GGA-PBEsol predicts that LaH2F (P6/mmm) (-0.8% [11-20] uniaxial strain) has a calculated band gap of 2.34 eV.
vdW-DF2 gives Mg2AsI (R3m) a volume of 34.8 Å³ per atom.
Experimentally, Cd0.5Zn0.5S0.5Se0.5 (wurtzite, P63mc) has a band gap of 2.45 eV (film, 300 K, optical transmission). HSE06@PBE predicts that CdZnSSe (Cm) (+1.5% biaxial strain in the (010) plane) has a calculated smallest direct gap of 1.728 eV.
In the lab, Ni2In (P63/mmc) at ambient pressure shows a volume of 12.97 Å³/atom (diffraction). r²SCAN predicts that hexagonal Ni2In (at a pressure of 6 GPa) has a volume of 13.2 Å³ per atom.
As measured, unstrained MgF2 (P42/mnm) has a volume of 10.88 Å³/atom (diffraction). PET-OMAD-S (machine-learned potential) gives rutile MgF2 (biaxially strained by -2.4% in the (001) plane) a volume of 10.6 Å³ per atom.
r2SCAN+rVV10 predicts that Sn2OF2 (C2/m) (remark: doubtful) has a hole mass (harmonic mean over directions) of 0.738 m_e.
GGA-PBE gives NbSbO5 (Cc) (biaxially strained by -0.8% in the (001) plane) an energy relative to the unstrained cell of 1.367 meV/atom and a mean in-plane stress, positive in tension of -1.967 GPa.
optB88-vdW gives AuBiH4 (Cmmm) (at a pressure of 2 GPa) a density of states within about 0.2 eV of the Fermi level of 0.229 states/eV per atom.
HSEsol gives LaYAl2O6 (P4/mmm) (+3% biaxial strain in the (001) plane) a calculated smallest direct gap of 4.461 eV.
WC gives MnFePtPd (Cmmm) (biaxially strained by +2% in the (001) plane) a net moment of 1.81 μB per atom.
r²SCAN predicts that ordered Ge1.5Si1.5N4 (P-6) has a mean electronic relative permittivity of 4.393.
PET-OMAD-S (machine-learned potential) gives B3Ta3N8 (P-6) an energy of formation of -0.68 eV per atom.
r²SCAN gives Mg3B2CrO8 (Pc) a net moment of 0.14 μB per atom.
PBE+D3(BJ) gives PbSnO2Te (I4mm) a volume of 19.9 Å³ per atom.
PBE+D3(BJ) predicts that HfSnS4 (C2/m) (-1.2% [001] uniaxial strain) has a lattice constant a of 13.11 Å, a lattice constant b of 3.633 Å, a lattice constant c of 6.282 Å, a density of 5.316 g/cm³, a mean distance to the nearest neighbour of 2.550 Å and a shortest distance from Hf to its first shell of neighbours of 2.538 Å.
WC gives cubic perovskite SrNbO3 (Pm-3m) (+2.4% biaxial strain in the (001) plane) (remark: doubtful: it includes the strain energy of another functional's geometry) an energy relative to the unstrained cell of 31.15 meV/atom.
GGA-PBE gives w-BN (P63mc) (-3% biaxial strain in the (10-10) plane, other dimensions held) a lowest optical phonon at the zone centre (negative if imaginary) of 475.9 cm⁻¹.
r²SCAN gives W2MoSi6 (C222) a volume of 13.3 Å³ per atom.
r2SCAN+rVV10 predicts that Ag4CuAl5 (P-6m2) (remark: doubtful: it includes the strain energy of another functional's geometry) has an energy of formation of -0.04 eV per atom.
PET-MAD-S 1.6 (machine-learned potential) gives BiGaPAs (Pmm2) an energy of formation of 0.06 eV per atom.
GGA-PBE gives ordered CoGe0.5Si0.5 (P21) (+1.5% [100] uniaxial strain) a volume of 11.8 Å³ per atom.
GGA-PBEsol predicts that Ga2PSb (P-4m2) (+0.5% biaxial strain in the (001) plane) has a lowest optical phonon at the zone centre (negative if imaginary) of 66.31 cm⁻¹.
r²SCAN predicts that Ga4P2AsSb (Amm2) (-1.5% [100] uniaxial strain) has a volume of 22.7 Å³ per atom.
PET-MAD-S 1.6+D3(BJ) (machine-learned potential) gives In4P3As (Pm) an energy of formation of -0.35 eV per atom.
LDA (VWN) gives MnZn4 (Im-3m) (+2% uniaxial strain along [001]) (remark: not the ground state; doubtful) a density of states within about 0.4 eV of the Fermi level of 0.773 states/eV per atom.
r²SCAN predicts that PbLa2HfO6 (P21/c) has a calculated smallest direct gap of 3.159 eV.
GGA-PBE gives InGaSTe (Pm) (+2.4% biaxial strain in the (001) plane) (remark: doubtful: the k-points may have missed a band edge, or a crossing of bands) a mean electron mass of 0.40 electron masses.
GGA-PBEsol gives Pd2Au (Immm) (shear strain of +4.5% between the [100] and [010] directions) (remark: without LO-TO splitting) a top optical phonon of 189 cm⁻¹.
GGA-PBE gives PbGe3 (P3m1) (at the lattice parameters of SnGe3) a density of states within about 0.2 eV of the Fermi level of 0.175 states/eV per atom and a mean Fermi velocity of 4.196 10⁵ m/s.
Experimentally, Ba0.5Sr0.5TiO3 (alloy, Pm-3m) has an optical gap of 3.96 eV (film). SCAN predicts that BaSrTi2O6 (Fm-3m) (-4.5% [111] uniaxial strain) has a calculated band gap of 2.00 eV.
GGA-PBEsol gives a sheet of In3GaS4 (-1% biaxial strain in its plane) a mean electron mass of 0.25 electron masses.
PET-MAD-S 1.6+D3(BJ) (machine-learned potential) gives HfZrGeSiO8 (I-4) (+1.5% [100] uniaxial strain) an energy relative to the unstrained cell of 2.207 meV/atom and a uniaxial stress, positive in tension of 4.735 GPa.